Simulation summary

Hg15Cd16WO16Se16 [P1] by HSE06 hybrid DFT → computed band-gap energy 0.00 eV
AgCdGaTe₃ [C222₁, No. 20] by HSE06 hybrid DFT → computed band-gap energy 1.23 eV
TiSn₂O₆ [P4₂/mnm, No. 136] by an optimally tuned hybrid with spin-orbit coupling → computed band-gap energy 4.01 eV
perovskite YRuO₃ by HSE06 hybrid DFT → computed band-gap energy 1.77 eV [experiment: band gap = 0.07 eV (temperature dependence of resistivity)]
ZnAl2GeN4 [I-42m] by DD-RSH-CAM with spin-orbit coupling → computed band-gap energy 4.91 eV
Rb₂CuVS₄ [Fddd, No. 70] by r2SCAN meta-GGA → computed band-gap energy 1.45 eV
Cs₂UF₇ [P2₁/c, No. 14] by HSE06 hybrid DFT → computed band-gap energy 3.30 eV
Co₁₀GeB₃ [Fm3̄m, No. 225] by r2SCAN meta-GGA → computed band-gap energy 0.00 eV
Zn₂NCl [Pna2₁, No. 33] by r2SCAN meta-GGA → computed band-gap energy 2.63 eV [experiment: band gap = 3.21 eV]
B20 RuGe [P213] by r²SCANh → computed band-gap energy 0.60 eV [experiment: band gap = 0.15 eV (B20 cubic, ceramic, electrical resistivity)]
CrTi₂O₆ [P3̄1m, No. 162] by DFT (PBEsol) → computed band-gap energy 0.00 eV
Ag₂CdSiTe₂Se₂ [C2, No. 5] by HSE06+D3 → computed band-gap energy 1.44 eV
Sr₃Mn₂O₆ [I4/mmm, No. 139] by HSE06 hybrid DFT → computed band-gap energy 2.56 eV
K₃MnCrO₈ [R3m, No. 160] by r2SCAN meta-GGA → computed band-gap energy 1.07 eV
Mn₃Ga₂Al₂ [P4/mmm, No. 123] by r2SCAN meta-GGA → computed band-gap energy 0.00 eV
bismuth orthoniobate [Pbcn, No. 60] by DD-r²SCANH with spin-orbit coupling → computed band-gap energy 3.64 eV [experiment: BiNbO4 (Pnna): band gap = 3.08 eV (powder, diffuse reflectance)]
SbS2 [C2/m] by HSE06 hybrid DFT → computed band-gap energy 1.63 eV
Rb₂Zn₂O₃ [C2/m, No. 12] by r2SCAN meta-GGA → computed band-gap energy 2.00 eV
Ag2TaNbO6 [P4/mmm] by HSE06 hybrid DFT → computed band-gap energy 2.81 eV
Mg₂CdO₃ [P3̄m1, No. 164] by an optimally tuned hybrid with spin-orbit coupling → computed band-gap energy 4.77 eV
Pb₃(BO₃)₂ [C2/m, No. 12] by G0W0 with spin-orbit coupling → computed band-gap energy 4.36 eV
calcium diamide [P2₁/c, No. 14] by r²SCAN+rVV10 → computed band-gap energy 3.17 eV
Hf₈AsTe₇Se₃₂ [C2/m, No. 12] by vdW-DF-cx → computed band-gap energy 0.00 eV
cubic PbHfO3 [Pm-3m] by HSE06 hybrid DFT → computed band-gap energy 3.50 eV [experiment: PbHfO3 (perovskite, Pbam): band gap = 3.4 eV (optical measurement)]